DFT results

| Formula | Space group | Case | experimental value | Theory | Remark | Highest-frequency Γ mode without LO–TO splitting [cm-1] |
|---|---|---|---|---|---|---|
| FeSeS | #31 | - | - | PET-OMAD-S (machine-learned potential) | without LO-TO splitting | 399 |
| Ag2VNbO6 | #225 | - | - | DFT (PBEsol) | without LO-TO splitting | 895 |
| GaP | - | - | highest zone-centre phonon 367.3 cm⁻¹ (zinc blende, 300 K, Raman scattering) | r2SCAN meta-GGA | without LO-TO splitting | 368 |
| TiVGe2 | Cmmm | - | - | PET-OMat-S (machine-learned potential) | without LO-TO splitting | 301 |
| SnSiGe2 | #115 | -1% strain applied along the [100] axis | - | PET-MAD-S 1.6 (machine-learned potential) | without LO-TO splitting | 370 |
| monoclinic InSe | #12 | - | InSe (γ (3R), R3m): highest zone-centre phonon 225 cm⁻¹ (single crystal, A1 nonpolar mode, Raman scattering) | r2SCAN+D3(BJ) | without LO-TO splitting | 222 |
| LiGaC | #194 | - | - | MS2 | without LO-TO splitting | 695 |
| CdZnCl4 | - | 2D sheet | - | DFT-LDA | without LO-TO splitting | 266 |
| B13C2 | #166 | - | - | r2SCAN meta-GGA | without LO-TO splitting | 1575 |
| Pt2Au | #164 | - | - | EAM (force field) | without LO-TO splitting | 130 |
| InGaAlAs3 | P3m1 | +1.5% uniaxial strain along [11-20], other dimensions held | - | SevenNet-0 (machine-learned potential) | without LO-TO splitting | 287 |
| Sn2HfGeP4 | #8 | - | - | MACE-MPA-0 (machine-learned potential) | without LO-TO splitting | 394 |
| HfGeO4 | #119 | - | - | SevenNet-l3i5 (machine-learned potential) | without LO-TO splitting | 699 |
| WS2 | - | 2D sheet | - | PET-OMat-S (machine-learned potential) | without LO-TO splitting | 425 |
| BaMgF4 | P4/mmm | - | - | DFT (PBE) | without LO-TO splitting | 404 |
| LaYTa2O8 | P2 | - | - | MACE-MPA-0 (machine-learned potential) | without LO-TO splitting | 763 |
| delta-TaN | - | - | - | MACE-MPA-0 (machine-learned potential) | without LO-TO splitting | 266 |
| Cd2InAlO5 | #194 | - | - | MACE-MPA-0 (machine-learned potential) | without LO-TO splitting | 624 |
| rutile TiO2 | #136 | uniaxial strain ∥ [001]: +2%, transverse dimensions constant | unstrained TiO2 (P42/mnm): highest zone-centre phonon 828 cm⁻¹ (300 K, polarised Raman) | GFN1-xTB (tight binding) | without LO-TO splitting | 654 |
| InAuCu | #74 | - | - | PET-MAD-S 1.6 (machine-learned potential) | without LO-TO splitting | 249 |
| α-Sc | - | - | highest zone-centre phonon 230.5 cm⁻¹ (inelastic neutron scattering) | PET-MAD-S 1.6 (machine-learned potential) | without LO-TO splitting | 186 |
| α-NiS | - | -2.4% isotropic strain within the (0001) plane | unstrained NiS (R3m): highest zone-centre phonon 370 cm⁻¹ (Raman) | DFT (PBEsol) | without LO-TO splitting | 298 |
| Ba2ZrSnO6 | P4/mmm | - | - | DFT (PBEsol) | without LO-TO splitting | 714 |
| Al4As3Sb | #160 | - | - | PET-OMAD-S+D3(BJ) (machine-learned potential) | without LO-TO splitting | 375 |